{"formula": "tetragonal MnThN2", "sg": "P4/mmm, tetragonal", "xc": "r²SCAN", "volume [A^3/atom]": 13.1}
{"formula": "kieserite (MgSO4·H2O)", "xc": "r²SCAN", "volume [A^3/atom]": 9.9, "experiment": "volume 9.89 Å³/atom (diffraction)"}
{"formula": "hexagonal LaPdSi", "sg": "P63/mmc, hexagonal", "xc": "GGA-PBE", "volume [A^3/atom]": 22.6}
{"formula": "LiZrNi2H5", "sg": "P4/mmm", "xc": "GGA-PBEsol", "volume [A^3/atom]": 7.8}
{"formula": "cubic Mo6Cr2CN", "sg": "Fm-3m, cubic", "xc": "r²SCAN", "volume [A^3/atom]": 13.8}
{"formula": "orthorhombic CsZnAlSe3", "sg": "P2221, orthorhombic", "xc": "r²SCAN", "volume [A^3/atom]": 27.5}
{"formula": "hexagonal RbAuTe", "sg": "P63/mmc, hexagonal", "xc": "r²SCAN", "volume [A^3/atom]": 33.9, "experiment": "volume 32.81 Å³/atom (diffraction)"}
{"formula": "rhombohedral K3Cu3As2", "sg": "R-3m, rhombohedral", "xc": "r²SCAN+rVV10", "volume [A^3/atom]": 23.8}